Computed values

Formula & Space group & Method & Average volume per atom [Å^3/atom] & experiment \\
\hline
Tl3AsS3 & R3m & PET-OMAD-S (machine-learned potential) & 25.5 & volume = 26.41 Å³/atom (diffraction) \\